* C8H4Cl2N2 (C2/c): TASK computed lowest direct band-gap energy E_dir 3.116 eV
* Li2PbGeSe4 (I-42m): DD-PBE0 computed lowest direct band-gap energy E_dir 2.202 eV
* Se6Sn2Te (#162): DFT (r2SCAN) computed lowest direct band-gap energy E_dir 1.340 eV
* AgGaS2 (I-42d), on the lattice of AgGaSe2: HSE06@PBE computed lowest direct band-gap energy E_dir 1.805 eV; vs experiment: unstrained AgGaS2 (I-42d): band gap = 2.7 eV (77 K, photoluminescence excitation)
* C50H56F4N4O2 (#2): HSE06+D3(BJ) (remark: doubtful: the cell isn't fully relaxed) computed lowest direct band-gap energy E_dir 0.793 eV, hole effective mass (harmonic mean over directions) 2.870 mₑ
* Sc2Sb2Se3Te3 (Pm), at 4 GPa: hybrid DFT (HSE06) computed lowest direct band-gap energy E_dir 0.656 eV
* CaV2O6 (calcium metavanadate) (#123), using the CaTa2O6 cell parameters: hybrid DFT (HSE06) computed lowest direct band-gap energy E_dir 1.187 eV
* Cd2SeTe (Pmn21): PBEsol+SOC (remark: doubtful: the gap is so narrow that the bands may be crossed or inverted) computed lowest direct band-gap energy E_dir 0.091 eV
* SiCl4 (tetrachlorosilane) (#217): DFT (r2SCAN) computed lowest direct band-gap energy E_dir 6.692 eV
* Pb6SSe6Sn (#160): DFT (LDA) (remark: doubtful: the gap is so narrow that the bands may be crossed or inverted) computed lowest direct band-gap energy E_dir 0.022 eV
* Cu2Te3Zr (#11): HSE12s computed lowest direct band-gap energy E_dir 0.491 eV
* As4B2GaIn (#1), +1.5% (001) biaxial strain, out-of-plane dimension fixed: hybrid DFT (HSE06) computed lowest direct band-gap energy E_dir 0.792 eV
* Pb2TiO4 (I4/mmm): LDA (VWN) computed lowest direct band-gap energy E_dir 1.391 eV
* AlGaO7Zn4 (#194), biaxially strained by +3% in the (0001) plane: DFT (r2SCAN) computed lowest direct band-gap energy E_dir 1.760 eV
* Br3I (#2): HSE06+D3 computed lowest direct band-gap energy E_dir 2.343 eV, hole effective mass (harmonic mean over directions) 2.019 mₑ
* KLiCdSe2 (C2/m): r²SCAN50+SOC computed lowest direct band-gap energy E_dir 4.707 eV
* C6H4BrNO2 (#1), at a pressure of 2 GPa: HSE06+D3(BJ) computed lowest direct band-gap energy E_dir 4.142 eV, hole effective mass (harmonic mean over directions) 2.036 mₑ
* Ga2Al2PAs3 (P3m1), -1% uniaxial strain along [0001]: hybrid DFT (HSE06) computed lowest direct band-gap energy E_dir 1.820 eV, hole effective mass (harmonic mean over directions) 0.242 mₑ, E(ε) − E(0) 1.084 meV/atom, longitudinal stress in uniaxial tension (+) or compression (−) -1.561 GPa
* C10H10Cl4N2Pt (#12), at a pressure of 6 GPa: DD-PBE0 computed lowest direct band-gap energy E_dir 2.836 eV
* BaI6K2Sn (#146), at a pressure of 2 GPa: SCAN0 computed lowest direct band-gap energy E_dir 4.479 eV
* HfGeO4 (hafnium germanate) (#119), using the TiGeO4 cell parameters: M08-HX computed lowest direct band-gap energy E_dir 9.428 eV
* LiSe2Yb (#166): DFT (PBEsol) (remark: 4f levels left out) computed lowest direct band-gap energy E_dir 2.787 eV
* 2H-MoTe2 (P63/mmc): DFT (LDA) computed lowest direct band-gap energy E_dir 1.099 eV; vs experiment: smallest direct gap = 1.03 eV (room-temperature photoluminescence)
* C12H12S4 (#14), at a pressure of 4 GPa: DD-RSH-CAM computed lowest direct band-gap energy E_dir 2.627 eV
* K2UO4 (I4/mmm), +3% biaxial strain in the (100) plane: hybrid DFT (HSE06) computed lowest direct band-gap energy E_dir 4.067 eV
* HP1-silicon(IV) sulfide, under uniaxial strain of -1.2% in the [001] direction: PBEsol0 computed lowest direct band-gap energy E_dir 5.148 eV
* Br6CaSr2 (#12): r²SCAN0 computed lowest direct band-gap energy E_dir 6.510 eV
* CdPb4S5 (#139): DFT (r2SCAN) computed lowest direct band-gap energy E_dir 1.144 eV
* AgCd2GaS4 (Pmn21), -1.2% uniaxial strain along [001]: HSE12s computed lowest direct band-gap energy E_dir 2.405 eV; vs experiment: unstrained AgCd2GaS4 (Pmn21): band gap = 2.28 eV (single crystal, 297 K, optical absorption edge)
* CdNb2O6 (cadmium metaniobate) (#12), biaxially strained by -3.6% in the (001) plane: DSH computed lowest direct band-gap energy E_dir 6.011 eV, median optical transition energy E_med 10.44 eV
* Hg4Mg3Se7 (#160), R3m configuration, 43% heteroatomic pairs: B3LYP+SOC computed lowest direct band-gap energy E_dir 0.890 eV
* Ag2MgSiTe4 (#82): hybrid DFT (HSE06) computed lowest direct band-gap energy E_dir 1.803 eV